Compound; Space group; Case; Method; Remark; Highest phonon wavenumber at q = 0 (without LO–TO splitting) [1/cm]; observed
Mg2Hg2ZnS5; R3m; -1.5% biaxial strain in the (11-20) plane; MACE-MPA-0 (machine-learned potential); without LO-TO splitting; 362; -
Ge3 Ir1 La1; I4mm; -; HSE06; without LO-TO splitting; 259; -
Ag1 Ni4 W1; F-43m; -; HSE06; without LO-TO splitting; 421; -
ScTiPtGa; P4mm; -; MACE-MPA-0 (machine-learned potential); without LO-TO splitting; 231; -
Hf4InGaC2; P-6m2; -; SevenNet-0 (machine-learned potential); without LO-TO splitting; 503; -
LiYPdGe; F-43m; -; LDA; without LO-TO splitting; 350; -
In1 Se2 Y1; R3m; -; r2SCAN; without LO-TO splitting; 197; -
GaB4As4Sb; Imm2; on the lattice of GaB4P4Sb; r2SCAN; without LO-TO splitting; 759; -
Cl1 Cs2 F3 Pd1; Amm2; -; r2SCAN; without LO-TO splitting; 500; -
ordered YTe0.5Se1.5; P-4m2; -; LDA; without LO-TO splitting; 215; -
Br4 Cl2 Cs1 Li1 Sn1; C2; under biaxial strain of -3% in the (001) plane, other dimensions fixed; PBEsol; without LO-TO splitting; 311; -
Cs2 H4 Mg1; I4/mmm; -; vdW-DF2; without LO-TO splitting; 1008; -
Sc2AlIn; Fm-3m; -; LDA; without LO-TO splitting; 257; -
Cu4 Ir1 Mg2 Pt1; I4/mmm; -; r2SCAN; without LO-TO splitting; 333; -
Co1 P2 Rh1 Y1; I-4m2; in the CaRhCoP2 lattice; SevenNet-0 (machine-learned potential); without LO-TO splitting; 352; -
Bi1 Ga1 S3; P21/m; -; PET-OMAD-S (machine-learned potential); without LO-TO splitting; 399; -
Hf1 Mg1 O5 Si1; Cc; under 12 GPa; r2SCAN+D3(BJ)-ATM; without LO-TO splitting; 1059; -
KNa2P; Pmmn; +1.5% biaxial strain in the (001) plane, other dimensions held; WC; without LO-TO splitting; 220; -
Sb1 Te1 Y2; P4/mmm; -; PET-OMAD-S (machine-learned potential); without LO-TO splitting; 181; -
BaRhSiO6; P312; -; HSE06; without LO-TO splitting; 738; -
Al3 O8 Sc1 Zn2; R-3m; in the Zn2ScGa3O8 lattice; HSE06; without LO-TO splitting; 683; -
Hg3Zn4Se7; R3; on the lattice of Cd3Zn4Se7; r2SCAN; without LO-TO splitting; 215; -
rock-salt gallium telluride; -; -; LDA; without LO-TO splitting; 95; GaTe (monoclinic layered, C2/m): highest zone-centre phonon = 280 cm⁻¹ (300 K, Raman spectroscopy)
LuVS4; C2/c; -; SevenNet-0 (machine-learned potential); without LO-TO splitting; 415; -
CdV2O6 (cadmium metavanadate); Amm2; -; PBEsol; without LO-TO splitting; 1054; -
Cd3Zn3S2Te4; P3m1; -; HSE06; without LO-TO splitting; 313; -
C1 Ge4 Sn3; P3m1; +2% axial strain along [0001] at fixed cross-section; PET-OMAD-S (machine-learned potential); without LO-TO splitting; 556; -
Al1 As3 Bi1 Ga3; R3m; -; PBEsol; without LO-TO splitting; 330; -
vanadium aluminum carbide MAX phase; -; uniaxial strain ∥ [11-20]: -2%; PET-MAD-S 1.6 (machine-learned potential); without LO-TO splitting; 718; -
Al1 Au1 Ti1; F-43m; -; PBEsol; without LO-TO splitting; 279; -
CoGe2 (cobalt digermanide); Cmce; (001)-plane biaxial strain: -0.75%; PET-OMat-S (machine-learned potential); without LO-TO splitting; 278; -
wurtzite AlN; P63mc; -2.4% biaxial strain in the (10-10) plane; PBEsol; without LO-TO splitting; 743; AlN (F-43m): highest zone-centre phonon = 646 cm⁻¹ (film, infrared spectroscopic ellipsometry)